{"formula": "BaAg2HfSe3S", "sg": "P1, no. 1", "xc": "DFT-r2SCAN", "cell volume per atom [A^3/atom]": 27.7}
{"formula": "Ga4CN2O", "sg": "I-42m", "xc": "DFT-HSE06", "cell volume per atom [A^3/atom]": 11.8}
{"formula": "MgBeSi2As4", "sg": "I-4", "xc": "DFT (LDA)", "cell volume per atom [A^3/atom]": 20.6}
{"formula": "Ga4SnSb2Te", "sg": "I-42m, no. 121", "xc": "DFT-r2SCAN", "cell volume per atom [A^3/atom]": 29.4}
{"formula": "MgSc2Ag", "sg": "Fm-3m", "xc": "r2SCAN+SOC", "cell volume per atom [A^3/atom]": 21.3}
{"formula": "SnSiGe2", "sg": "R3m, no. 160", "case": "biaxially strained by -1.5% in the (0001) plane", "xc": "DFT-PBEsol", "cell volume per atom [A^3/atom]": 24.2}
{"formula": "intermetallic CaY3", "sg": "P-6m2, no. 187", "xc": "SCAN", "cell volume per atom [A^3/atom]": 35.0}
{"formula": "CuGa3As2Te2", "sg": "P-4m2, no. 115", "case": "biaxially strained by -0.5% in the (110) plane", "xc": "HISS", "cell volume per atom [A^3/atom]": 24.6}
{"formula": "CaCdPH", "sg": "R-3m, no. 166", "xc": "DFT-r2SCAN", "cell volume per atom [A^3/atom]": 18.9}
{"formula": "WPt2Cu", "sg": "P4/mmm", "case": "+1.5% biaxial strain in the (100) plane", "xc": "DFT-HSE06", "cell volume per atom [A^3/atom]": 14.7}
{"formula": "CsCl-type RuAl", "xc": "CHGNet 0.3.0 (machine-learned potential)", "cell volume per atom [A^3/atom]": 13.5, "experiment": "volume 13.39 Å³/atom (diffraction)"}
{"formula": "ScCuIn", "sg": "F-43m", "xc": "SevenNet-l3i5 (machine-learned potential)", "cell volume per atom [A^3/atom]": 20.6}
{"formula": "intermetallic MoIr2Al", "sg": "P4/mmm, no. 123", "xc": "DFT (LDA)", "cell volume per atom [A^3/atom]": 13.7}
{"formula": "BF2", "sg": "P21/c, no. 14", "case": "at 4 GPa", "xc": "PET-OMAD-S+D3(BJ) (machine-learned potential)", "cell volume per atom [A^3/atom]": 10.9, "experiment": "BF2 (P21/c) at ambient pressure: volume 14.07 Å³/atom (diffraction)"}
{"formula": "sodium copper fluoride (NaCuF6)", "sg": "R-3m, no. 166", "case": "at 1.5 GPa", "xc": "AM05", "cell volume per atom [A^3/atom]": 11.4}
{"formula": "MoRu2Zn", "sg": "Fm-3m", "case": "at 10 GPa", "xc": "DFT-r2SCAN", "cell volume per atom [A^3/atom]": 13.5}
{"formula": "intermetallic BaSrPdAg", "sg": "F-43m, no. 216", "xc": "DFT-HSE06", "cell volume per atom [A^3/atom]": 30.4}
{"formula": "HgPb3Se3Te", "sg": "R3m, no. 160", "case": "at 8 GPa", "xc": "DFT-r2SCAN", "cell volume per atom [A^3/atom]": 24.6}
{"formula": "intermetallic TaPt8", "sg": "I4/mmm, no. 139", "case": "uniaxial [100] strain of +1.6%", "xc": "EAM (force field)", "cell volume per atom [A^3/atom]": 15.4}
{"formula": "Al5PSb4", "sg": "R3m, no. 160", "case": "at 4.5 GPa", "xc": "LAK", "cell volume per atom [A^3/atom]": 26.7}
{"formula": "barium titanium vanadium oxide (BaTiV2O8)", "sg": "P-3m1, no. 164", "xc": "DFT-PBEsol", "cell volume per atom [A^3/atom]": 15.3}
{"formula": "gallium aluminum phosphide (GaAlP2)", "sg": "Pmc21, no. 26", "xc": "MS1", "cell volume per atom [A^3/atom]": 20.6}
{"formula": "scandium indium nitride (ScIn2N3)", "sg": "Imm2, no. 44", "xc": "DFT-PBEsol", "cell volume per atom [A^3/atom]": 15.1}
{"formula": "cadmium zinc germanide (CdZnGe)", "sg": "Cmcm, no. 63", "xc": "DFT-r2SCAN", "remark": "doubtful: it relaxed to a cell whose proportions differ from the given one's by over 8%", "cell volume per atom [A^3/atom]": 21.0}